Computed values

With DFT (r2SCAN), we obtain for Fr9Bi2Sb (Immm, #71) (-1.5% equibiaxial strain in (010)) a calculated band gap of 0.22 eV.
Calculations on Rb2MgCdF6 (Fm-3m, #225) (-1% equibiaxial strain in (001)) with r2SCANh yield a calculated smallest direct gap of 6.977 eV.
With DFT (r2SCAN), we obtain for CsLiO8BrCl (R3m, #160) a median energy of the optical transitions of 11.51 eV.
With DFT (r2SCAN), we obtain for Pt3Ni3Cd2 (Pmmm, #47) a volume of 14.5 Å³/atom.
Calculations on Cr2TaZrC4 (P2/m, #10) with DFT (r2SCAN) (remark: not the ground state) yield a mean distance from the Zr site to its 6 nearest neighbours of 2.270 Å.
With DFT (r2SCAN), we obtain for Mo2As3 (C2/m, #12) ([001] axis strained uniaxially by +1%) a lattice constant a of 13.52 Å, a lattice constant b of 3.251 Å, a lattice constant c of 9.761 Å, a density of 7.898 g/cm³, a mean distance to the nearest neighbour of 2.511 Å and a shortest distance from As to its first shell of neighbours of 2.478 Å. Experimentally, Mo2As3 (C2/m) has b = 3.235, c = 9.643 Å (quoted from ICSD 43184, on the paper's own axes).
With DFT (PBEsol), we obtain for NiIr2Si2 (P-3m1, #164) a formation energy of -0.59 eV/atom.
Calculations on Ni5SnP (P4/mmm, #123) with hybrid DFT (HSE06) yield a calculated band gap of 0.00 eV.
Calculations on rubidium hexafluoroiridate(V) (R-3m, #166) with DFT (r2SCAN) (remark: doubtful: two programs disagree under PBEsol) yield a reflectance at 589 nm of 8.554 %, a refractive index at 589 nm of 1.827, a refractive index at 193 nm of 2.017 and an extinction coefficient at 193 nm of 0.045.
With GW (G0W0 from PBE), we obtain for MnRu (Pm-3m, #221) a calculated band gap of 0.00 eV.
With DFT (r2SCAN), we obtain for ZrTaMo2S8 (Pmm2, #25) a density of states within about 0.4 eV of the Fermi level of 0.469 states/eV per atom.
Calculations on antiperovskite tetracobalt nitride (+0.75% equibiaxial strain in (001)) with SevenNet-l3i5 (machine-learned potential) yield a volume of 10.4 Å³/atom.
With MACE-MPA-0 (machine-learned potential), we obtain for Au2Cu3NiIn2 (Amm2) (remark: without LO-TO splitting) a highest zone-center phonon frequency of 177 cm-1.
With SevenNet-0 (machine-learned potential), we obtain for Nb2Co (P-3m1, #164) (-1% equibiaxial strain in (0001)) an energy relative to the unstrained cell of 1.788 meV/atom and a mean in-plane stress, positive in tension of -1.861 GPa.
With DFT (PBEsol), we obtain for Al3In2P2Sb3 (Cm, #8) a formation energy of -0.19 eV/atom.
With DFT (r2SCAN), we obtain for Mg3Y4Sn (R-3m) a lattice constant a of 5.336 Å, a lattice constant c of 26.16 Å, a density of 4.227 g/cm³ and a mean distance to the nearest neighbour of 3.218 Å.
With DFT (PBEsol), we obtain for V4Mn5 (I4/mmm) a density of states within about 0.2 eV of the Fermi level of 0.968 states/eV per atom.
Calculations on SrAuSeF (P4/nmm) with hybrid DFT (HSE06) yield a volume of 20.1 Å³/atom.
With PET-OMat-S (machine-learned potential), we obtain for Sr3MnN3 (P63/m) (-0.5% biaxial strain in the (0001) plane) an energy relative to the unstrained cell of 0.191 meV/atom and a mean in-plane stress, positive in tension of -0.332 GPa.
With hybrid DFT (HSE06), we obtain for MgPd6In (P4/mmm) a formation energy of -0.59 eV/atom.
Calculations on AgSbSe (Pnma, #62) ([001] axis strained uniaxially by -1.6%) with DFT (r2SCAN) yield a calculated smallest direct gap of 0.156 eV.
Calculations on Li4UO5 (I4/m) with DFT (PBEsol) (remark: doubtful) yield a hole mass (harmonic mean over directions) of 4.011 m_e.
With DFT (PBEsol), we obtain for InMn2Rh3 (P4/mmm, #123) a volume of 14.3 Å³/atom.
With hybrid DFT (HSE06), we obtain for BaIrRhO6 (P-31m) (remark: doubtful: a missing or small moment may come from starting with too little spin, or none) a largest spin moment on one atom of 0.041 μB.